We ran GFN1-xTB (tight binding) on Ge7Sn (space group P3m1) and found that its volume per atom is 25.2 Å³ per atom.
We ran MACE-MPA-0 (machine-learned potential) on the scandium aluminum oxide ScAl3O6 (space group Pm) and found that its bulk modulus is 139 GPa.
When a nanosheet of SiP (at the lattice parameters of GeP) is calculated with PBEsol+D3(BJ), the IP is 5.68 eV.
When the Co-Ag-Zn compound CoAgZn2 (space group P4/mmm) is calculated with PET-MAD-S 1.6 (machine-learned potential), the lowest optical phonon frequency at Γ (imaginary shown as negative) is 92.13 1/cm.
When 4H-SiC (starting from P63mc structure 2) is calculated with DFT-PBEsol, the theoretical Eg^dir is 3.234 eV. Experiment gives SiC (cubic, F-43m) a smallest direct gap of 6.0 eV (300 K).
We ran DFT-PBE on the Ru-Co-Ni compound RuCoNi2 (space group F-43m) and found that its enthalpy of formation is 0.22 eV/atom.
When AlBNP (space group P-6m2) (+1.5% [1-100]/[11-20] shear strain) is calculated with PBE+D3(BJ) (remark: doubtful), the static k value is 16.0.
We ran DFT-PBE on Li3NiC4 (space group Immm) and found that its density of states N(E) averaged over approximately EF ± 0.2 eV is 0.128 states/eV per atom.
When the zinc oxide ZnO (+1.5% biaxial strain parallel to (0001)) is calculated with DFT-PBEsol, the a is 3.280 Å, the c-axis lattice parameter is 5.133 Å, the volumetric mass density is 5.652 g/cm³, the nearest-neighbor distance averaged over all atoms is 1.980 Å, the minimum distance from Zn to its nearest neighbors is 1.980 Å and the longest Zn bond length in the first coordination shell is 1.987 Å. When unstrained ZnO (wurtzite, P63mc) is measured, a = 3.249, c = 5.207 Å (300 K). When unstrained ZnO (zincite, P63mc) is measured, the density is 5.6 g/cm³ (synthetic).
When L12 Pd3Au (space group Pm-3m) (+2% biaxial strain parallel to (110)) is calculated with DFT-r2SCAN, the lowest optical phonon frequency at Γ (imaginary shown as negative) is 110.4 1/cm.
When AlB2P2As (space group I-4m2) is calculated with DFT-PBEsol, the elastic stiffness c13 is 74.41 GPa, the elastic stiffness c33 is 247.8 GPa and the elastic stiffness c44 is 98.87 GPa.
When zinc-blende HfC (space group F-43m) (uniaxially strained by +2.4% along [111]) is calculated with rev-vdW-DF2, the volume per atom is 15.7 Å³ per atom.
We ran PBE+U on the potassium magnesium chromium fluoride KMgCrF6 (space group Imma) and found that its largest on-site spin moment is 2.910 μB.
We ran PET-OMat-S (machine-learned potential) on the Li-Cd-Pb compound Li2CdPb (space group F-43m) and found that its enthalpy of formation is -0.23 eV/atom.
When wurtzite GaAs (space group P63mc) is calculated with GFN1-xTB (tight binding), the volume per atom is 24.1 Å³ per atom. Experiment gives GaAs (F-43m) a volume of 22.59 Å³/atom (diffraction).
We ran DFT-HSE06 on the lead titanium oxide PbTiO3 (space group R3m) and found that its theoretical E_gap is 3.27 eV.